Computed values

r2SCAN+SOC run on Al₃N₂As in Imm2, #44, (100)-oriented surface, thickness t = 4.9 Å finished: theoretical band-gap energy = 1.37 eV
HSE06@PBE run on hafnium silicate (HfSiO₄) in Cmmm, #65, (010)-oriented surface, thickness t = 6.5 Å finished: theoretical band-gap energy = 4.00 eV; vs experiment: bulk HfSiO4 (amorphous): band gap = 6.0 eV
HSE06@PBE run on MgZnF4 in P-421m, (100) surface, 7.1 Å film finished: theoretical band-gap energy = 6.93 eV
HSE06@PBE run on zinc chloride (ZnCl₂) in Pna2₁, #33, (100)-oriented surface, thickness t = 6.4 Å finished: theoretical band-gap energy = 5.94 eV
HSE06 run on α-sodium disulfide, (101̄0)-oriented surface, thickness t = 17.7 Å finished: theoretical band-gap energy = 1.50 eV
PBEsol0 run on barium strontium hafnium oxide BaSrHf₂O₆ in Amm2, #38 finished: theoretical band-gap energy = 5.81 eV
HSE06@PBE run on ZB gallium arsenide, (110)-oriented surface, thickness t = 12.2 Å finished: theoretical band-gap energy = 1.46 eV; vs experiment: bulk GaAs (zincblende, F-43m): band gap = 1.43 eV
r2SCAN+D3(BJ) run on Cd2I2BrCl, sheet finished: theoretical band-gap energy = 2.98 eV
HSE06@PBE run on β-gallium selenide, ultrathin sheet, layer count 1 finished: theoretical band-gap energy = 2.86 eV; vs experiment: GaSe (P63/mmc): band gap = 3.5 eV (film, doped, 1 layer, 77 K, scanning tunnelling spectroscopy)
r2SCAN+rVV10 run on OsO2 in P42/mnm finished: theoretical band-gap energy = 0.00 eV
r2SCAN+rVV10 run on W2Ga5 in P4/mbm finished: theoretical band-gap energy = 0.00 eV
HSE06@PBE run on CaFCl in P6₃/mmc, #194 finished: theoretical band-gap energy = 7.25 eV
GW (G₀W₀@PBE) run on CuAu-ordered GaAlAs2 in P-4m2 finished: theoretical band-gap energy = 1.56 eV
HSE06 run on Ru₂GeSi in P2₁, #4, (001)-oriented surface, thickness t = 4.8 Å finished: theoretical band-gap energy = 0.00 eV; vs experiment: bulk RuSi0.5Ge0.5 (alloy, P213): band gap = 0.2 eV (electrical transport)
PBEsol+D3(BJ) run on BaSrCuO₂Br in R3m, #160 finished: theoretical band-gap energy = 2.40 eV
WC run on platinum gallium antimonide Pt₂GaSb in Pmn2₁, #31, (100)-oriented surface, thickness t = 7.6 Å finished: theoretical band-gap energy = 0.00 eV
HSE06@PBE run on spinel Y₂CdSe₄ finished: theoretical band-gap energy = 1.50 eV
PBE run on molybdenum cobalt silicide MoCoSi, film with its surfaces parallel to the (110) planes, roughly 8 angstroms thick, using the ordered phase's crystallographic axes, outermost cobalt atoms replaced by titanium finished: theoretical band-gap energy = 0.00 eV
HSE06 run on ZrSiC2 in R3m finished: theoretical band-gap energy = 1.71 eV
HSE06 run on HfTiSe4 in P21/m, (010) surface, 7.7 Å film finished: theoretical band-gap energy = 1.58 eV
r2SCAN run on face-centered cubic ytterbium, (001)-oriented surface, thickness t = 5.4 Å (remark: 4f levels left out) finished: theoretical band-gap energy = 0.00 eV; vs experiment: bulk Yb (Fm-3m): band gap = 0 eV (a metal, no gap)
HSE06@PBE run on Sr₂ZnB₂O₆ in C2/m, #12 finished: theoretical band-gap energy = 5.55 eV
PBE+D3(BJ) run on BiTaSe4 in Cm, sheet, 2 layers finished: theoretical band-gap energy = 0.00 eV
vdW-DF-cx run on scandium gallium aluminum nitride Sc₂GaAlN₄ in Cm, #8 finished: theoretical band-gap energy = 1.00 eV
PBEsol run on Ag₂CaNI in P4/mmm, #123 (remark: doubtful: so small a gap may close between the k-points) finished: theoretical band-gap energy = 0.02 eV
PBE0@PBE run on SnGeO₄ in P4̄2₁m, #113, (100)-oriented surface, thickness t = 6.9 Å finished: theoretical band-gap energy = 4.12 eV
PBEsol run on wurtzite aluminum phosphide finished: theoretical band-gap energy = 1.82 eV; vs experiment: AlP (F-43m): band gap = 2.45 eV (300 K, indirect absorption edge)
GLLB-SC run on t-zirconia finished: theoretical band-gap energy = 7.16 eV; vs experiment: band gap = 5.8 eV (tetragonal)
RPBE run on scandium tantalum carbide ScTaC₂ in R3̄m, #166, (112̄0)-oriented surface, thickness t = 9.5 Å finished: theoretical band-gap energy = 0.00 eV
HSE06 run on CsRb₃IrCuC₄ in P3m1, #156, (112̄0)-oriented surface, thickness t = 5.5 Å finished: theoretical band-gap energy = 0.50 eV
PBE run on niobium nitride (NbN) in I4₁md, #109, (110)-oriented surface, thickness t = 6.2 Å finished: theoretical band-gap energy = 0.15 eV; vs experiment: bulk NbN (phase not stated): band gap = 0 eV (a metal, no gap)
HSE06@PBE run on Bi3SbTe6 in Cm, sheet, 2 layers finished: theoretical band-gap energy = 0.78 eV